Computed values

rSCAN run on TlIrCrO6 (space group P312) (remark: doubtful) finished: density of electronic states g(E) within roughly 0.2 eV on either side of the Fermi level = 0.317 states/eV per atom, largest atomic spin magnetic moment = 2.339 Bohr magnetons
LDA run on Sr₂PtCu intermetallic (space group P6₃/mmc), (0001) in-plane biaxial strain of +3% finished: density of electronic states g(E) within roughly 0.2 eV on either side of the Fermi level = 0.675 states/eV per atom
r2SCAN run on Ba2IrZnSe6 (space group Fm-3m) finished: density of electronic states g(E) within roughly 0.2 eV on either side of the Fermi level = 1.470 states/eV per atom
SCAN+rVV10 run on Ta₂OsIr₂NiZn₂ (space group P4̄m2) finished: density of electronic states g(E) within roughly 0.2 eV on either side of the Fermi level = 0.450 states/eV per atom
HSE06 run on Sc4ZrN5 (space group I4/m), +1% biaxial strain in the (100) plane, other dimensions held finished: density of electronic states g(E) within roughly 0.2 eV on either side of the Fermi level = 0.126 states/eV per atom, strain energy per atom = 3.962 meV atom⁻¹, mean in-plane stress σ_∥ (positive = tensile) = 5.426 GPa
LDA run on NaCl-type indium monophosphide, uniaxially strained by +0.8% along [110] finished: density of electronic states g(E) within roughly 0.2 eV on either side of the Fermi level = 0.541 states/eV per atom, mean Fermi speed = 7.611 10⁵ m/s, strain energy per atom = 0.398 meV atom⁻¹, axial stress under uniaxial loading (tensile positive) = 0.714 GPa
r²SCAN+SOC run on Ti2Rh (space group I4/mmm) finished: density of electronic states g(E) within roughly 0.2 eV on either side of the Fermi level = 0.422 states/eV per atom, mean Fermi speed = 4.425 10⁵ m/s
PBEsol run on Ca₃Ag₄In₂ intermetallic (space group C2/m), uniaxially strained by +1.2% along [100] finished: density of electronic states g(E) within roughly 0.2 eV on either side of the Fermi level = 0.578 states/eV per atom, strain energy per atom = 0.457 meV atom⁻¹, axial stress under uniaxial loading (tensile positive) = 0.404 GPa
LDA run on FeAl (iron monoaluminide) (space group Pm3̄m), sheared by +4.5% between the [001] and [110] axes finished: density of electronic states g(E) within roughly 0.2 eV on either side of the Fermi level = 1.137 states/eV per atom, mean Fermi speed = 3.183 10⁵ m/s, spin polarisation near the Fermi level = -55.46 %, largest atomic spin magnetic moment = 0.607 Bohr magnetons, strain energy per atom = 11.25 meV atom⁻¹, σ_shear = 7.197 GPa [experiment: unstrained FeAl (Pm-3m): ordered moment 0 μB (for Fe)]
LDA run on TaMo₂BC (space group Pmc2₁) finished: density of electronic states g(E) within roughly 0.2 eV on either side of the Fermi level = 0.527 states/eV per atom
HSE06 run on Ba₂ZnCd intermetallic (space group Imm2) (remark: doubtful) finished: density of electronic states g(E) within roughly 0.2 eV on either side of the Fermi level = 0.789 states/eV per atom
r2SCAN run on cobalt germanide (Co₈Ge) (space group I4/mmm) finished: density of electronic states g(E) within roughly 0.2 eV on either side of the Fermi level = 0.702 states/eV per atom, spin polarisation near the Fermi level = -54.37 %, largest atomic spin magnetic moment = 1.823 Bohr magnetons
r²SCAN+rVV10 run on chromium nickel boride (Cr₂NiB₂) (space group Immm) finished: density of electronic states g(E) within roughly 0.2 eV on either side of the Fermi level = 0.533 states/eV per atom
HSE06 run on ruthenium chromium arsenide (RuCrAs₂) (space group Pmc2₁) finished: density of electronic states g(E) within roughly 0.2 eV on either side of the Fermi level = 0.273 states/eV per atom, spin polarisation near the Fermi level = -43.77 %, largest atomic spin magnetic moment = 3.054 Bohr magnetons
PBEsol run on Ti2CoPd2Si4 (space group P-3m1) finished: density of electronic states g(E) within roughly 0.2 eV on either side of the Fermi level = 0.593 states/eV per atom, G_H = 20.08 GPa, E_VRH = 57.81 GPa, single-crystal elastic constant C11 = 235.4 GPa, single-crystal elastic constant C12 = 127.3 GPa, single-crystal elastic constant C13 = 119.2 GPa
MS1 run on hafnium cobalt nickel silicide (Hf₃CoNi₂Si₃) (space group P3m1), +4.5% [0001] uniaxial strain, lateral dimensions fixed finished: density of electronic states g(E) within roughly 0.2 eV on either side of the Fermi level = 0.620 states/eV per atom